With PBEsol+SOC, we obtain for PdAgCo₄ (P4/mmm, tetragonal) a magnetic moment per atom of 1.18 μ_B/atom.

When NbCo3 (C15, Fd-3m) is measured, the saturation moment per atom is 0.128 μB. Calculations on NbCo3 (I4/mmm) with PBEsol+SOC yield a magnetic moment per atom of 0.47 μ_B/atom.

With r2SCAN, we obtain for CrW₄NbN₆ (P-6m2, hexagonal) (spins alternating (0001) planes) a magnetic moment per atom of 0.00 μ_B/atom.

With r2SCAN+D3(BJ), we obtain for C₁₂H₁₂F₄CuN₂ (P-1, triclinic) a magnetic moment per atom of 0.03 μ_B/atom.

With HISS, we obtain for C₈H₅NiS₅ (P2₁, monoclinic) (at 1.5 GPa) a magnetic moment per atom of 0.05 μ_B/atom.

Calculations on Ni₇Pt₃Fe₂ (C2/m, monoclinic) with PBEsol+SOC yield a magnetic moment per atom of 0.94 μ_B/atom.

Calculations on Pd₃V (Fmmm, orthorhombic) (-1% biaxial strain in the (001) plane) with PBEsol yield a magnetic moment per atom of 0.00 μ_B/atom.

With PBEsol, we obtain for Pt2NiAgCo8 (P2/m) a magnetic moment per atom of 1.25 μ_B/atom.

Calculations on Zn₅Fe (Cmmm, orthorhombic) (on the lattice of FeNi5) with PBEsol yield a magnetic moment per atom of 0.23 μ_B/atom.

In the lab, unstrained AuUSb2 (P4/nmm) shows a saturation moment per atom of 0.2 μB (1.9 K, spontaneous magnetization). Calculations on AuUSb₂ (P4/nmm, tetragonal) (+2% biaxial strain in the (001) plane) with r2SCAN yield a magnetic moment per atom of 0.00 μ_B/atom.

With MS-B86bl, we obtain for Ni₄Pt₃ (Immm, orthorhombic) (spins ferromagnetic) a magnetic moment per atom of 0.62 μ_B/atom.

Calculations on FeV₃ (Pm-3n, cubic) (on the lattice of V3Rh) with SCAN yield a magnetic moment per atom of 0.10 μ_B/atom.

Calculations on MnLaGe (Pmmn, orthorhombic) (spins 90° spiral) with r2SCAN yield a magnetic moment per atom of 0.00 μ_B/atom.

With PBEsol, we obtain for Zr6FeGa5 (Immm) a magnetic moment per atom of 0.12 μ_B/atom.

With r2SCAN, we obtain for GaNiPtMn (F-43m, cubic) (at 4 GPa) a magnetic moment per atom of 1.12 μ_B/atom.

With LDA (VWN), we obtain for terbium monotelluride (TbTe) (Fm-3m, cubic) (+1% biaxial strain in the (110) plane) a magnetic moment per atom of 2.78 μ_B/atom.